{"compound": "Bi2AuLa", "space_group": "#129", "system": "La-site Ba (BaLa), 1/8 substitution", "method": "r2SCAN+SOC", "electronic density of states near the Fermi level (within about 0.4 eV) [states/eV per atom]": 0.375}
{"compound": "GaAl2Li3O6", "space_group": "#8", "method": "MACE-MPA-0 (machine-learned potential)", "formation energy [eV per atom]": -2.40}
{"compound": "Ag3Pt", "space_group": "#139", "system": "(100) surface plane, film 6.1 angstroms in thickness", "method": "vdW-DF3-opt1", "remark": "doubtful: it includes the strain energy of another functional's geometry", "E_surf [J/m2]": 1.45}
{"compound": "HgScCsF6", "space_group": "#149", "system": "neutral O interstitial (O_i), supercell of 27 atoms", "method": "GW (G0W0@r2SCAN)", "calculated max. energy gap near EF [eV]": 6.246, "calculated electronic gap between occupied and empty levels [eV]": 6.246}
{"compound": "ferroelectric NbLiO3", "space_group": "#161", "system": "neutral Nb vacancy defect (VNb), 40-atom cell, chemical potentials of the pure elements", "method": "r2SCAN meta-GGA", "defect formation enthalpy ΔHf [eV]": 18.05}
{"compound": "Ti2WSiC4", "space_group": "#156", "system": "(11-20) surface plane, film 4.8 angstroms in thickness", "method": "HSE06 hybrid DFT", "calculated band-gap energy [eV]": 0.70}
{"compound": "CuSiO3", "space_group": "#51", "system": "Si-site Mo (MoSi), 1/8 substitution", "method": "r2SCAN meta-GGA", "remark": "not the ground state; doubtful: it includes the strain energy of another functional's geometry", "ΔE_sub [eV]": 4.42}
{"compound": "LaPd4Sn2", "space_group": "I4/mcm", "system": "(101) surface, 14.6 Å film", "method": "r2SCAN meta-GGA", "E_surf [J/m2]": 1.19}
{"compound": "Ga3Al3AsSb5", "space_group": "P3m1", "system": "neutral Ga-on-Sb antisite (site 1 of 5), 36-atom cell", "method": "DFT (PBEsol)", "remark": "doubtful: the moment doesn't fit the electron count, so bands are partly filled on this k-mesh", "total spin magnetic moment of the cell [Bohr magnetons]": 0.861, "highest spin moment of any atom [Bohr magnetons]": 0.068}
{"compound": "Ag2Ba2SeTeF2", "space_group": "#99", "system": "neutral Se vacancy defect (VSe), supercell of 32 atoms", "method": "r2SCAN meta-GGA", "average outward displacement of the defect's nearest neighbors [Å]": -0.295, "largest host-atom relaxation distance [Å]": 0.300}
{"compound": "Pd2ZrMg", "space_group": "#225", "system": "(110) surface plane, film 11.4 angstroms in thickness", "method": "r2SCAN+D3(BJ)-ATM", "electronic density of states near the Fermi level (within about 0.2 eV) [states/eV per atom]": 0.680}
{"compound": "AlCuAgTi", "space_group": "#99", "method": "DFT-LDA", "electronic density of states near the Fermi level (within about 0.2 eV) [states/eV per atom]": 0.716, "mean carrier speed at the Fermi energy [10⁵ m/s]": 3.470}
{"compound": "InCuAg4", "space_group": "#156", "system": "neutral Ag vacancy defect (VAg) (site 4 of 4), 24-atom cell, chemical potentials of the pure elements", "method": "HSE06 hybrid DFT", "remark": "doubtful: it includes the strain energy of another functional's geometry", "defect formation enthalpy ΔHf [eV]": 0.87}
{"compound": "Au3Lu", "space_group": "#59", "method": "HSE06 hybrid DFT", "volume [Å3/atom]": 19.2}
{"compound": "TaNbPd", "space_group": "P4/nmm", "method": "DFT (PBEsol)", "formation energy [eV per atom]": -0.27}
{"compound": "hexagonal InYO3", "space_group": "#185", "system": "O-site Ge (GeO) (site 3 of 4), 1/18 substitution", "method": "r2SCAN+D3(BJ)-ATM", "calculated max. energy gap near EF [eV]": 1.346, "calculated electronic gap between occupied and empty levels [eV]": 0.000, "experiment": "undoped InYO3 (P63cm): band gap 3.8 eV (powder, diffuse reflectance edge)"}
{"compound": "Al2ZnCu4Ti", "space_group": "#123", "method": "HSE06 hybrid DFT", "electronic density of states near the Fermi level (within about 0.4 eV) [states/eV per atom]": 0.306}
{"compound": "Nb3Hf3B4", "space_group": "#38", "method": "HISS", "electronic density of states near the Fermi level (within about 0.4 eV) [states/eV per atom]": 0.464, "enthalpy of mixing ΔH_mix from the P4/mbm end members Nb3B2 and Hf3B2 [meV per atom]": 11.50}
{"compound": "double perovskite WMgCa2O6", "system": "(010) surface plane, film 8.3 angstroms in thickness", "method": "HSE06 hybrid DFT", "avg. NN distance rNN [Å]": 1.946, "distance between the top and bottom atomic planes of the slab [Å]": 7.548, "minimum interatomic distance [Å]": 1.792}
{"compound": "Cs2PaF7", "space_group": "C2/c", "system": "(001) surface, 3.5 Å film", "method": "r2SCAN meta-GGA", "avg. NN distance rNN [Å]": 2.303, "distance between the top and bottom atomic planes of the slab [Å]": 4.122, "minimum interatomic distance [Å]": 2.089}
{"compound": "WRh", "space_group": "P4/mmm", "system": "(110) surface, 9.7 Å film", "method": "MS-PBEl", "electronic density of states near the Fermi level (within about 0.2 eV) [states/eV per atom]": 0.805}
{"compound": "Ni4ZrP2", "space_group": "#136", "system": "(001) surface plane, film 7.1 angstroms in thickness", "method": "r2SCAN+rVV10", "work function [eV]": 4.59}
{"compound": "Al4GaInP6", "space_group": "#156", "method": "r2SCAN meta-GGA", "calculated max. energy gap near EF [eV]": 1.436, "calculated electronic gap between occupied and empty levels [eV]": 1.436}
{"compound": "SnPd7P2Te2", "space_group": "#139", "system": "P-site S (SP), 25% S doping", "method": "HSE06 hybrid DFT", "electronic density of states near the Fermi level (within about 0.4 eV) [states/eV per atom]": 0.337}
{"compound": "La2Ag3Zn4In", "space_group": "P-4m2", "method": "HSE06 hybrid DFT", "electronic density of states near the Fermi level (within about 0.4 eV) [states/eV per atom]": 0.580}
{"compound": "Sn2CaRb2Se4", "space_group": "#12", "method": "BEEF-vdW", "electron effective mass m* [m_e]": 0.35}
{"compound": "AlLiSe2", "space_group": "#122", "method": "r2SCAN meta-GGA", "formation energy [eV per atom]": -1.28}
{"compound": "Ba2Ag4Zn3Ga", "space_group": "C222", "method": "r2SCAN+SOC", "electronic density of states near the Fermi level (within about 0.4 eV) [states/eV per atom]": 0.488}
{"compound": "Sr2SnO2S2", "space_group": "C2/m", "system": "Se substituting for S, 1 in 8", "method": "DFT (PBEsol)", "ΔE_sub [eV]": 0.27}
{"compound": "Cd8S3Se3Te2", "space_group": "Pm", "method": "HSE06 hybrid DFT", "a [Å]": 6.124, "lattice parameter b [Å]": 8.711, "cell length c [Å]": 8.710}
{"compound": "Mo6Nb", "space_group": "#148", "system": "neutral O interstitial (O_i), supercell of 35 atoms", "method": "HSE12", "electronic density of states near the Fermi level (within about 0.4 eV) [states/eV per atom]": 0.412}
{"compound": "PtBiSe", "space_group": "P213", "method": "DFT (PBEsol)", "electronic density of states near the Fermi level (within about 0.4 eV) [states/eV per atom]": 0.432}